Computed values

r2SCAN+rVV10 gives trigonal Pb<sub>5</sub>Bi<sub>2</sub>Se<sub>8</sub> [P-3m1, No. 164] a calculated E<sub>g</sub> (direct) of 0.62 eV. r²SCAN predicts that tetragonal La<sub>2</sub>MgPd<sub>2</sub>(201) [P4/mbm, No. 127] has a specific surface energy of 0.91 J/m2. r2SCAN+rVV10 predicts that the (110) surface of cubic BaSnO3 [Pm-3m] has a specific surface energy of 1.68 J/m2. r2SCAN+rVV10 predicts that Pt5Au4 [P-3m1] (remark: the magnetic order is undecided) has a maximum magnetic moment on an individual atom of 0.34 μ_B, a J<sub>s</sub> of 0.10 T, an abs((N_↑ − N_↓)/(N_↑ + N_↓)) at E<sub>F</sub> of 18 % and a magnetic energy difference ΔE = E<sub>other</sub> − E<sub>FM</sub> (lowest-energy other order) of 1 meV per magnetic atom. HSE06+D3 predicts that monoclinic NaGeSiN<sub>3</sub> [Cm, No. 8] has a mean atomic volume of 11.0 Å3/atom. rev-vdW-DF2 predicts that rhombohedral CdAlSbTe [R3m, No. 160] has a formation energy from the elements of -0.27 eV/atom. r2SCAN, against HSE06's band edges predicts that the Cd<sub>In</sub> defect in orthorhombic InS (indium(II) sulfide) [Pnnm, No. 58] has a deepest defect transition level, from the nearer of the VBM and CBM of 0.52 eV and an acceptor level above the VBM of 0.52 eV. RPA, on RPBE's structures gives tetragonal HfZrSb(001) [I4/mmm, No. 139] (sites: 2) a CO adsorption energy E<sub>ads</sub> calculated within the random-phase approximation (RPA) of -0.89 eV. r2SCAN+rVV10 predicts that a neutral Ca vacancy in CaCl2-type CaBr2 [Pnnm] has a vacancy-induced change in total magnetic moment of 2 μ_B. r²SCAN predicts that hexagonal Os<sub>2</sub>B<sub>3</sub>(20-21) [P6<sub>3</sub>/mmc, No. 194] has a specific surface energy of 2.86 J/m2. r²SCAN gives tetragonal Dy<sub>2</sub>InGe<sub>2</sub>(100) [P4/mbm, No. 127] a work function of 3.86 eV. HSE06, as a correction to r2SCAN+rVV10 gives trigonal ordered Ga<sub>0.5</sub>Al<sub>0.5</sub>N(10-10) [P3m1, No. 156] an ionization potential from the HSE06 hybrid functional of 6.48 eV and a depth of the HSE06 conduction band minimum below the vacuum level of 2.23 eV. r2SCAN+rVV10 gives BaPdSb2 [Cmcm] a K<sub>0</sub> of 63 GPa. r²SCAN gives hexagonal BaInSn(10-14) [P6<sub>3</sub>/mmc, No. 194] a ΔE<sub>ads</sub> of undissociated CO<sub>2</sub> at the r²SCAN level of -1.09 eV. G0W0 from r2SCAN, before the exciton gives CdSiAsP [I212121] a calculated G0W0 band gap without excitonic effects of 1.95 eV. r2SCAN, against HSE06's band edges gives interstitial Cu in BaSrO2 [R-3m] a deepest defect transition level, from the nearer of the VBM and CBM of 1.49 eV. r²SCAN predicts that LaNi4In6 [I-42m] has a mean atomic volume of 19.6 Å3/atom. r²SCAN gives tetragonal RbLaFe<sub>4</sub>As<sub>4</sub> [P4/mmm, No. 123] a mean atomic volume of 20.9 Å3/atom. r2SCAN+rVV10 predicts that triclinic Na<sub>4</sub>SiO<sub>4</sub> (tetrasodium orthosilicate) [P-1, No. 2] has a magnetic moment of 0.00 μB per atom. r²SCAN gives Pt15GaB16 [Cm] a mean atomic volume of 11.6 Å3/atom. r²SCAN predicts that monoclinic Bi<sub>4</sub>P<sub>3</sub>Te(10-1) [Pm, No. 6] has a specific surface energy of 0.21 J/m2. HSE06 predicts that orthorhombic InSbTe<sub>4</sub> [Cmc2<sub>1</sub>, No. 36] has a calculated energy band gap of 0.48 eV. r2SCAN+rVV10 gives triclinic CaSi<sub>2</sub>B<sub>2</sub>O<sub>8</sub> [P-1, No. 2] a mean atomic volume of 8.3 Å3/atom. In the lab, CaSi2B2O8 (Pnma) shows a volume of 10.45 Å³/atom (298 K, diffraction). r²SCAN gives FeSi2 [P4/mmm] (remark: the magnetic order is undecided) a magnetic moment of 0.05 μB per atom. r²SCAN gives orthorhombic NiPt<sub>5</sub> [Cmmm, No. 65] a formation energy from the elements of -0.07 eV/atom. r²SCAN gives monoclinic Cu<sub>3</sub>PSe<sub>3</sub>S [Cm, No. 8] a calculated density of 5.21 g/cc, a formation energy ΔE<sub>cp</sub> relative to the most competing phases of 11 meV per atom and an E<sub>coh</sub> of 3.44 eV/atom. r²SCAN predicts that triclinic copper(II) tungstate(001) [P-1, No. 2] has a ΔE<sub>ads</sub> of undissociated H<sub>2</sub> at the r²SCAN level of -0.06 eV. r²SCAN predicts that TbAl3 [R-3m] has a K<sub>0</sub> of 77 GPa. r²SCAN predicts that tetragonal Ba<sub>8</sub>Sr<sub>2</sub>PdAu<sub>3</sub>O<sub>16</sub> [P-4m2, No. 115] has a mean atomic volume of 16.9 Å3/atom. r2SCAN+rVV10 gives Sc6Sn2O [Fm-3m] an area-weighted mean surface energy from the Wulff construction of 1.21 J/m2, a dominant facet family's share of the equilibrium crystal shape (ECS) area of 64 %, a flatness of the Wulff construction of 1, an elongation ratio of the Wulff shape of 1, an equilibrium morphology sphericity of 0.94 and an energy of formation for a particle 5 nanometres in size of -0.963 eV/atom. r²SCAN predicts that cubic LiNi<sub>3</sub>Ga<sub>4</sub> [Im-3m, No. 229] has a mean atomic volume of 12.1 Å3/atom. r²SCAN gives the (001) surface of Tc4Al3 [I4/mmm] a specific surface energy of 1.58 J/m2.